Simulation summary

crystal & space group & case & measured & functional & result \\
\hline
LiLa2TaO6 & R-3 & - & - & HSE06 & calculated direct gap E_g^dir 5.86 eV; ρ_calc 7.36 g cm⁻³; energy relative to the most stable decomposition products 35 meV atom⁻¹ \\
InVF3 & R-3 & - & - & r²SCAN+U & cell volume per atom 17.6 Å³ per atom \\
SrFe2N3 & P21/c & - & - & r2SCAN & ρ_calc 4.47 g cm⁻³; energy relative to the most stable decomposition products 126 meV atom⁻¹; E_coh 4.57 eV atom⁻¹ \\
Ag3Ti2F14 & P1 & - & - & r²SCAN+U & maximum on-site magnetic moment 0.51 μ_B; saturation magnetization 0.03 T; energy by which FM order is favored over the best competing order -27 meV per magnetic atom \\
BaMgAu & P-62m & - & - & PBE & total magnetic moment per atom 0.00 μB/atom \\
RbSn & C2/c & - & - & r2SCAN & heat of formation -0.37 eV atom⁻¹ \\
K3BiBr6 & P2_1/c & - & - & r²SCAN+rVV10 & heat of formation -1.54 eV atom⁻¹ \\
defect chalcopyrite zinc indium telluride & - & - & density 5.83 g/cm³ (defect chalcopyrite) & optB88-vdW & ρ_calc 5.55 g cm⁻³ \\
chromium(II) fluoride & P2_1/c & - & density 3.79 g/cm³ (298 K) & r²SCAN+U & ρ_calc 3.81 g cm⁻³ \\
EuGa2H8 & I-4 & - & - & HSE06 & calculated VBM–CBM gap 3.25 eV \\
Cs3TlTeS & P-1 & - & - & optB86b-vdW & cell volume per atom 41.0 Å³ per atom \\
thallium cobalt trichloride & Pnma & transition: Néel & TlCoCl3 (Pbca): Néel temperature 29.5 K (from magnetisation measurements) & r²SCAN+U fit to orders, Monte Carlo & T_N from exchange constants fitted to spin-configuration energies 190 K \\
RbLuTa2O7 & R3 & - & - & r2SCAN & total magnetic moment per atom 0.00 μB/atom \\
Y2Te3 & Fddd & - & - & PBE & calculated direct gap E_g^dir 0.63 eV \\
Na2La2(CN2)3(N3)2 & C2/m & - & - & r2SCAN & ρ_calc 3.09 g cm⁻³; energy relative to the most stable decomposition products 49 meV atom⁻¹; E_coh 5.33 eV atom⁻¹ \\
LuCo4B4 & P4_22_12 & - & - & r2SCAN & heat of formation -0.43 eV atom⁻¹ \\
LuCo2Al2 & P-3m1 & - & - & r2SCAN & ρ_calc 7.07 g cm⁻³; energy relative to the most stable decomposition products 271 meV atom⁻¹; E_coh 4.38 eV atom⁻¹; total DOS at the Fermi energy 0.48 per eV per atom \\
Ca2LuSbO6 & P21/c & - & - & PBE & calculated direct gap E_g^dir 3.67 eV \\
Na3Mg4Zn6 & P6/mmm & - & - & r2SCAN & total magnetic moment per atom 0.00 μB/atom \\
Rb3Al2(PO4)3 & Cmc21 & - & - & DD-r²SCANH with spin-orbit coupling & calculated VBM–CBM gap 9.05 eV \\
YCo2 & I4_1/amd & - & YCo2 (Fd-3m): volume 15.65 Å³/atom (diffraction) & r2SCAN & cell volume per atom 17.4 Å³ per atom \\
SrBiO2I & P2_1/m & - & - & HSE06 & calculated direct gap E_g^dir 4.60 eV \\
(ClOF3)2(Cl2) & P-1 & - & - & HSE06 & calculated VBM–CBM gap 3.67 eV \\
(ClO2F)2(Cl2)(ClF3)2 & P-1 & - & - & r²SCAN+rVV10 & ρ_calc 2.27 g cm⁻³; energy relative to the most stable decomposition products 15 meV atom⁻¹; E_coh 1.94 eV atom⁻¹ \\